Within HSE06, LiO6OsPr2 [P21/c] (remark: 4f levels left out) is found to have a calculated energy band gap of 2.4 eV.
Y3Cu3Sb4 [I-43d] was studied in r2SCAN, where its mean Bader basin volume V_Bader of Y equals 16.0 Å³, its mean Bader basin volume V_Bader of Cu equals 16.4 Å³ and its mean Bader basin volume V_Bader of Sb equals 30.5 Å³.
In the lab, Li2Pb9(P4O13)2(P2O7)2 (P-1) shows a volume of 13.73 Å³/atom (296 K, diffraction). Within r2SCAN, Li2Pb9(P4O13)2(P2O7)2 [P-1] is found to have an atomic volume of 14 Å^3/atom.
Fr2S3 [Cmc21] was studied in r2SCAN+rVV10, where its distance between nearest sulfur atoms equals 2.09 angstrom and its minimum francium–sulfur bond distance d_min equals 3.48 angstrom.
Cu2GeIn [P21/m] was studied in r2SCAN, where its imaginary part of the dielectric constant due to interband transitions at 3 eV equals 12 and its imaginary part of the dielectric constant due to interband transitions at 5 eV equals 5.7.
Within r2SCAN, Ti2Pd2Cu2InAl [P-4m2] is found to have a small-sphere absorption in water over the 400–700 nm range of 13 μm²/μm³ and a small-sphere absorption in water over the 700–1350 nm range of 5.8 μm²/μm³.
Within r2SCAN, In8La2Ru [P4/mmm] is found to have an unscreened free-carrier plasma energy ħω_p of 4.08 eV, a lowest bare plasma energy over all polarisations of 3.06 eV, a lowest plasmon frequency of 12.07 eV, a localized surface plasmon resonance quality factor −ε_1/ε_2 at 633 nm of 0.37, a percentage of solar radiation absorbed by an opaque slab of 36 % and a visible transmittance T_vis at a film thickness of 10 nm of 21 %.
Within r2SCAN, GePtSm [Pnma] is found to have a ΔH_f of -1.2 eV atom⁻¹.
MnTaTe2 [Cmce] was studied in r2SCAN+rVV10, where its mean atoms-in-molecules (AIM) charge on Mn equals 0.39 e, its mean atoms-in-molecules (AIM) charge on Ta equals 0.92 e and its mean atoms-in-molecules (AIM) charge on Te equals -0.65 e.
Within r2SCAN, Ag3In2SbSe6 [P-3m1] (remark: metallic, and in good metals electrons carry most of the heat) is found to have a ratio of bulk to shear moduli (K/G) of 2.97, a longitudinal elastic wave velocity (v_l) of 3.62 km s⁻¹, a transverse acoustic velocity of 1.74 km s⁻¹, a mean acoustic wave velocity of 1.96 km s⁻¹, a θ_D of 206 K and a theoretical minimum κ_L of 0.49 W/m-K.
Within r2SCAN with spin–orbit coupling, InGa3O6 [Cm] is found to have a SOC-induced valence-band spin splitting of 0.00 meV and a spin splitting of the conduction band of 0.00 meV.
BaMgPt2Zn [I-4m2] was studied in r2SCAN, where its worst-axis resistivity scaling figure of merit ρ_0 × λ equals 21.8 ×10⁻¹⁶ Ω m².